Simulation summary

At the HSE06 level, alpha-CV2 shows a calculated band gap of 0.00 eV. In the lab, VC0.5 (alloy, orthorhombic, Pbcn) shows a band gap of 0 eV (a metal, no gap).
According to HSE06+D3(BJ), C7H5Br2NO2 (space group P-1) (+2% uniaxial strain along [010], other dimensions held) has a calculated smallest direct gap of 3.765 eV and a hole mass (harmonic mean over directions) of 2.593 m_e.
At the MACE-MPA-0 (machine-learned potential) level, Cr2TaMoC4 (space group Pmm2) shows an energy of formation of -0.02 eV per atom.
According to LDA, Mo3B2 (space group P4/mbm, no. 127) (remark: doubtful: it includes the strain energy of another functional's geometry) has an energy of formation of -0.41 eV per atom.
According to MACE-MPA-0 (machine-learned potential), Na3NO3Se (space group R3c, no. 161) has a lowest optical phonon at the zone centre (negative if imaginary) of 19.31 cm⁻¹.
According to HSE06, Cd3ZnS3Te (space group Amm2, no. 38) (remark: doubtful: the gap is so narrow that the bands may be crossed or inverted) has a calculated smallest direct gap of 0.423 eV.
At the r2SCAN level, MnFe3 (space group Pmma) shows a net moment of 2.92 μB per atom.
At the PBEsol+DMFT level, CaLa2RhO6 (space group R-3) (-1.5% biaxial strain in the (0001) plane) shows a calculated band gap of 0.35 eV.
According to r²SCAN-L, La2Ni4AlSi3 (space group P-4m2, no. 115) has a calculated band gap of 0.00 eV.
According to PBEsol, Mg2Pb3SnS6 (space group P3m1, no. 156) has a calculated band gap of 0.00 eV.
According to DD-r²SCANH, BaLaNO (space group R3m, no. 160) ((0001)-plane biaxial strain: -2.4%) has a calculated smallest direct gap of 1.963 eV.
At the HSE06 level, V2WO8 (space group P1, no. 1) shows a calculated smallest direct gap of 2.961 eV and a median energy of the optical transitions of 6.511 eV.
According to HSE06, CaCd (space group Pnma) has a volume of 30.8 Å³ per atom.
According to PBEsol, BiInF6 (space group R-3, no. 148) (remark: doubtful: it relaxed to a cell whose proportions differ from the given one's by over 8%; without LO-TO splitting) has a top optical phonon of 550 cm⁻¹.
At the r²SCAN+D3(BJ) level, CaRuAs (space group P4/nmm, no. 129) shows a bulk modulus of 87 GPa.
At the MACE-MPA-0 (machine-learned potential) level, PdRuF6 (space group P312, no. 149) (remark: without LO-TO splitting) shows a top optical phonon of 482 cm⁻¹.
According to TPSS, Hf3W (space group Immm, no. 71) (remark: doubtful: it includes the strain energy of another functional's geometry) has an energy of formation of 0.09 eV per atom.
At the vdW-DF-C09 level, Y4C2SeS (space group R3m) shows a calculated band gap of 0.26 eV.
At the PET-OMat-S (machine-learned potential) level, Fe13Co2 (space group C2/m, no. 12) (remark: without LO-TO splitting) shows a top optical phonon of 301 cm⁻¹.
According to HSE06, RhCoHgAl (space group F-43m, no. 216) has a calculated band gap of 0.00 eV.
At the PBEsol+SOC level, Sc2FeSn4Ge2 (space group I4/mmm) (remark: doubtful) shows a density of states within about 0.2 eV of the Fermi level of 0.243 states/eV per atom.
At the MACE-MPA-0 (machine-learned potential) level, SrCd2Bi2 (space group P-3m1, no. 164) shows a volume of 33.1 Å³ per atom.
At the PBEsol level, NaBaSnNbO6 (space group F-43m, no. 216) (remark: doubtful) shows a hole mass (harmonic mean over directions) of 1.402 m_e.
At the PBEsol level, ScAgLiAl (space group F-43m, no. 216) shows a density of states within about 0.2 eV of the Fermi level of 0.122 states/eV per atom, a shear modulus (Hill average) of 53.93 GPa, a Young's modulus (Hill average) of 132.8 GPa, an elastic constant C11 of 121.8 GPa, an elastic constant C12 of 62.72 GPa and an elastic constant C44 of 80.66 GPa.
According to PET-OMat-S (machine-learned potential), zavaritskite (BiOF) (space group P4/nmm, no. 129) (remark: without LO-TO splitting) has a top optical phonon of 456 cm⁻¹.
According to PBEsol, CaInSbSe (space group R3m, no. 160) (remark: doubtful) has a hole mass (harmonic mean over directions) of 0.169 m_e.
According to r²SCAN+rVV10, Mg3CdSn2O6 (space group P4mm, no. 99) has a volume of 16.0 Å³ per atom.
At the TM level, SnGeSe2 (space group C2/m) shows an energy of formation of -0.31 eV per atom.
At the r²SCAN+rVV10 level, C10H8I2N2Pd (space group C2/c, no. 15) (remark: doubtful) shows a mean electron mass of 2.21 electron masses.
According to rMGGAC, Ga2Te5 (space group I4/m, no. 87) has a calculated band gap of 1.88 eV. Measurements on Ga2Te5 (I4/m) find a smallest direct gap of 1.36 eV (film, optical absorption corrected for scattering).
According to PBEsol, C4H12Cl2CoN20 (space group P4nc, no. 104) has a lowest optical phonon at the zone centre (negative if imaginary) of 54.37 cm⁻¹.
According to r2SCAN, Zr4Ru2NiGa (space group R-3m, no. 166) (uniaxial strain ε = +0.8% along [0001]) has a volume of 17.6 Å³ per atom.